{"compound": "rhombohedral Ti2PdCoCa6O12", "space_group": "#155", "method": "DFT-LDA", "remark": "doubtful: a missing or small moment may come from starting with too little spin, or none", "DOS within ~0.4 eV of EF [states/eV per atom]": 0.406, "spin polarisation in the vicinity of the Fermi level [%]": -32.62, "maximum site-projected spin moment [Bohr magnetons]": 2.528}
{"compound": "orthorhombic FeCo", "space_group": "#65", "method": "GGA-PBE", "DOS within ~0.2 eV of EF [states/eV per atom]": 0.861, "Fermi-surface average of vF [10⁵ m/s]": 3.599, "spin polarisation in the vicinity of the Fermi level [%]": -61.35, "maximum site-projected spin moment [Bohr magnetons]": 2.531, "lab value": "Fe0.5Co0.5 (B2, Pm-3m): ordered moment 3 μB (for Fe, ordered alloy, approximate value, polarised neutron diffraction)"}
{"compound": "Cs2AuTlI6", "space_group": "P4/mmm", "system": "at 4 GPa", "method": "r²SCAN", "remark": "doubtful", "DOS within ~0.2 eV of EF [states/eV per atom]": 0.195}
{"compound": "beta-sodium bisulphate", "method": "r²SCAN", "remark": "doubtful", "harmonic average of the effective mass of holes over crystal directions [m₀]": 8.283}
{"compound": "boron antimonide (BSb)", "system": "two-dimensional crystal, strained -1% along both in-plane axes", "method": "GGA-PBEsol", "lowest zone-center optical phonon frequency (negative if imaginary) [cm^-1]": 95.18}
{"compound": "trigonal ordered HfS0.25Se1.75", "space_group": "#156", "system": "(0001) plane strained biaxially by +2%, remaining dimensions unchanged", "method": "DFT-LDA", "strain energy [meV atom⁻¹]": 7.691, "average in-plane stress (σxx + σyy)/2 (tensile > 0) [GPa]": 2.865}
{"compound": "orthorhombic IrP4", "space_group": "#71", "method": "PBE+D3(BJ)", "formation energy [eV per atom]": 0.04}
{"compound": "Ta2NbWO8", "space_group": "C2/m", "system": "Immm order", "method": "GGA-PBE", "cell parameter a [Å]": 9.979, "lattice constant b [Å]": 5.704, "c [Å]": 4.989, "ρ [g cm⁻³]": 8.966, "mean nearest-neighbour (NN) spacing [Å]": 2.018}
{"compound": "Mn2CuAl", "space_group": "Pmmm", "method": "GGA-PBEsol", "DOS within ~0.2 eV of EF [states/eV per atom]": 0.804, "Fermi-surface average of vF [10⁵ m/s]": 3.146, "spin polarisation in the vicinity of the Fermi level [%]": -35.93, "maximum site-projected spin moment [Bohr magnetons]": 2.628}
{"compound": "orthorhombic NiCoMo2", "space_group": "#47", "method": "GGA-PBEsol", "DOS within ~0.2 eV of EF [states/eV per atom]": 0.836, "Fermi-surface average of vF [10⁵ m/s]": 3.287}
{"compound": "orthorhombic Mo3WS6Te2", "space_group": "#44", "system": "+3% (010) biaxial strain", "method": "PET-OMAD-S+D3(BJ) (machine-learned potential)", "mean atomic volume [Å^3/atom]": 19.0}
{"compound": "orthorhombic ZnCd2MgSe4", "space_group": "#38", "system": "uniaxial [100] strain of -2.4%", "method": "GGA-PBEsol", "mean atomic volume [Å^3/atom]": 25.9}
{"compound": "cubic AlNi2O4", "space_group": "#227", "method": "GGA-PBEsol", "net spin moment [μB/atom]": 0.43}
{"compound": "trigonal ordered Mg0.5Zn0.5O", "space_group": "#156", "method": "GGA-PBE", "lowest zone-center optical phonon frequency (negative if imaginary) [cm^-1]": 129.8, "average high-frequency dielectric constant": 3.764}
{"compound": "hexagonal Ru2ZrBa3O9", "space_group": "#194", "method": "GGA-PBEsol", "DOS within ~0.4 eV of EF [states/eV per atom]": 0.449}
{"compound": "tetragonal ZnFeMn2C", "space_group": "#123", "method": "MACE-MPA-0 (machine-learned potential)", "remark": "without LO-TO splitting", "highest phonon wavenumber at q = 0 (without LO–TO splitting) [cm^-1]": 683}
{"compound": "Hf5CN4", "space_group": "R-3m", "system": "+1.5% biaxial strain in the (0001) plane, other dimensions held", "method": "SevenNet-0 (machine-learned potential)", "strain energy [meV atom⁻¹]": 9.646, "average in-plane stress (σxx + σyy)/2 (tensile > 0) [GPa]": 8.429}
{"compound": "monoclinic AlGaIn2N4", "space_group": "#8", "method": "GW (G0W0 from PBE)", "calculated minimum direct energy gap [eV]": 1.221}
{"compound": "orthorhombic GaBN2", "space_group": "#25", "method": "rev-vdW-DF2", "mean atomic volume [Å^3/atom]": 12.0}
{"compound": "orthorhombic SnNbPb2O6", "space_group": "#25", "method": "MACE-MPA-0 (machine-learned potential)", "lowest zone-center optical phonon frequency (negative if imaginary) [cm^-1]": -78.79}
{"compound": "InGaAlN3", "space_group": "Cc", "method": "GGA-PBE", "d_min(Ga–first shell) [Å]": 1.973, "longest Ga–X distance (X = first-shell neighbor) [Å]": 1.984}
{"compound": "orthorhombic Sn2Ag3Ni3", "space_group": "#25", "method": "GGA-PBEsol", "DOS within ~0.2 eV of EF [states/eV per atom]": 0.585}
{"compound": "L12 ScPt3", "space_group": "Pm-3m", "method": "GGA-PBE", "mean atomic volume [Å^3/atom]": 16.0, "lab value": "volume 15.45 Å³/atom (diffraction)"}
{"compound": "monoclinic SnIn3Ag3Sb", "space_group": "#6", "system": "+2.4% (010) biaxial strain", "method": "GGA-PBE", "average in-plane stress (σxx + σyy)/2 (tensile > 0) [GPa]": 0.814}